DFT results

| formula | space group | system | theory | remark | result | observed |
|---|---|---|---|---|---|---|
| Ag2La3In | P4/mmm | - | r²SCAN | doubtful: the average over energy may be far from the value at the Fermi level itself, and can even change the other way | N(E) within ~0.2 eV of EF 0.986 states/eV per atom | - |
| Ca2IrB | R3m | - | HISS+SOC | - | N(E) within ~0.2 eV of EF 0.474 states/eV per atom | - |
| Ta8Cu | I4/mmm | - | PBEsol | - | N(E) within ~0.2 eV of EF 0.924 states/eV per atom; G_VRH 66.41 GPa; polycrystalline Young's modulus (Hill) 179.4 GPa; C11 268.5 GPa; C12 185.5 GPa; C13 155.6 GPa | - |
| alpha-Ti | - | +1% uniaxial strain along [11-20], other dimensions held | LDA | - | N(E) within ~0.2 eV of EF 1.234 states/eV per atom; average vF 2.536 10⁵ m/s; strain energy 0.982 meV atom⁻¹; σ (uniaxial, tension positive) 1.656 GPa | - |
| Mo3B4 | Immm | - | LDA | - | N(E) within ~0.2 eV of EF 0.448 states/eV per atom | - |
| PdAu5 | Cmmm | - | PBEsol | - | N(E) within ~0.2 eV of EF 0.319 states/eV per atom | - |
| WB2 | Pmmn | - | PBEsol | - | N(E) within ~0.2 eV of EF 0.153 states/eV per atom; G_VRH 248.2 GPa; polycrystalline Young's modulus (Hill) 593.4 GPa; Poisson's ratio (Hill) 0.195; longitudinal wave velocity of the polycrystalline aggregate 7.375 km/s; S-wave velocity of the polycrystalline material 4.539 km/s | - |
| GeSe2 | I4/mcm | - | rMS-RPBEl | - | N(E) within ~0.2 eV of EF 0.076 states/eV per atom | - |
| TiPt2Se4Te2 | P-3m1 | +1% uniaxial strain along [11-20] | r2SCAN+D3(BJ) | - | N(E) within ~0.2 eV of EF 0.300 states/eV per atom; electron spin polarization in an energy window around EF 64.61 %; largest local magnetic moment (spin contribution) 0.282 Bohr magnetons; strain energy 0.779 meV atom⁻¹; σ (uniaxial, tension positive) 1.050 GPa | - |
| Sc3Ir2Cu | Cmmm | - | HSE06 | - | N(E) within ~0.2 eV of EF 0.436 states/eV per atom | - |
| TiReSSe3 | P3m1 | - | HSE06+D3(BJ) | - | N(E) within ~0.2 eV of EF 0.348 states/eV per atom; electron spin polarization in an energy window around EF 83.69 %; largest local magnetic moment (spin contribution) 0.634 Bohr magnetons | - |
| Ga2S3 | R-3c | on the lattice of Sc2S3 | PBEsol | - | N(E) within ~0.2 eV of EF 0.114 states/eV per atom | - |
| Hf2AlN | P63/mmc | on the lattice of Ti2AlN | r²SCAN | - | N(E) within ~0.2 eV of EF 0.314 states/eV per atom | - |
| SrGaN | P4/nmm | - | r2SCAN+SOC | - | N(E) within ~0.2 eV of EF 0.163 states/eV per atom | - |
| ScPdAg | Cmcm | on the lattice of ScPdZn | HSE06 | - | N(E) within ~0.2 eV of EF 0.456 states/eV per atom | - |
| Fe5Sn | Cmmm | - | r2SCAN+rVV10 | - | N(E) within ~0.2 eV of EF 0.571 states/eV per atom; electron spin polarization in an energy window around EF -41.52 %; largest local magnetic moment (spin contribution) 2.883 Bohr magnetons | - |
| ZrSe | P4/nmm | - | PBEsol | - | N(E) within ~0.2 eV of EF 0.644 states/eV per atom | - |
| YPd2Sn | Fm-3m | at 2.5 GPa | PBEsol+SOC | - | N(E) within ~0.2 eV of EF 0.516 states/eV per atom; average vF 5.062 10⁵ m/s | - |
| Ba2Al7Si | P-4m2 | - | PBEsol | - | N(E) within ~0.2 eV of EF 0.227 states/eV per atom; G_VRH 33.61 GPa; polycrystalline Young's modulus (Hill) 84.18 GPa; C11 86.10 GPa; C12 40.09 GPa; C13 37.08 GPa | - |
| Ti4BN3 | Pm-3m | on the lattice of Hf4BN3 | HSE06 | - | N(E) within ~0.2 eV of EF 0.359 states/eV per atom | - |
| Ti3Co2Cu | P4/mmm | - | r2SCAN+SOC | - | N(E) within ~0.2 eV of EF 0.652 states/eV per atom; largest local magnetic moment (spin contribution) 1.463 Bohr magnetons; maximum on-site orbital magnetic moment (absolute value) 0.043 Bohr magnetons | - |
| IrAg3 | Cmmm | on the lattice of IrRh3 | r2SCAN+SOC | - | N(E) within ~0.2 eV of EF 0.528 states/eV per atom; average vF 4.754 10⁵ m/s | - |
| Ir5Pt | Cmmm | - | HSE06 | - | N(E) within ~0.2 eV of EF 0.776 states/eV per atom | - |
| Fe3Ge | Fm-3m | - | PBEsol | - | N(E) within ~0.2 eV of EF 0.761 states/eV per atom; average vF 2.696 10⁵ m/s; electron spin polarization in an energy window around EF -18.69 %; largest local magnetic moment (spin contribution) 2.563 Bohr magnetons | Fe3Ge (Pm-3m): ordered moment = 2.2 μB (for Fe, by magnetisation measurements) |
| Ti5Zr | P-62m | - | HSEsol+SOC | - | N(E) within ~0.2 eV of EF 0.649 states/eV per atom | - |
| HfNbMo6 | P4/mmm | - | r²SCAN | - | N(E) within ~0.2 eV of EF 0.585 states/eV per atom | - |
| MoRu2 | Cmcm | - | PBEsol | - | N(E) within ~0.2 eV of EF 0.989 states/eV per atom | - |
| BaAuZn2 | R-3m | on the lattice of BaPdZn2 | HSE06 | - | N(E) within ~0.2 eV of EF 0.513 states/eV per atom; average vF 6.169 10⁵ m/s | - |
| TaPt | Amm2 | - | AM05 | - | N(E) within ~0.2 eV of EF 0.812 states/eV per atom | - |
| SrMgPdSi2 | I-4m2 | - | PBEsol | - | N(E) within ~0.2 eV of EF 0.315 states/eV per atom; G_VRH 50.09 GPa; polycrystalline Young's modulus (Hill) 124.8 GPa; C11 130.9 GPa; C12 47.02 GPa; C13 57.02 GPa | - |
| Ag3Al | I4/mmm | - | LDA | - | N(E) within ~0.2 eV of EF 0.309 states/eV per atom; average vF 10.98 10⁵ m/s | - |
| Hf2TaVC4 | I4/mmm | on the lattice of Hf2TaNbC4 | r²SCAN | - | N(E) within ~0.2 eV of EF 0.412 states/eV per atom | - |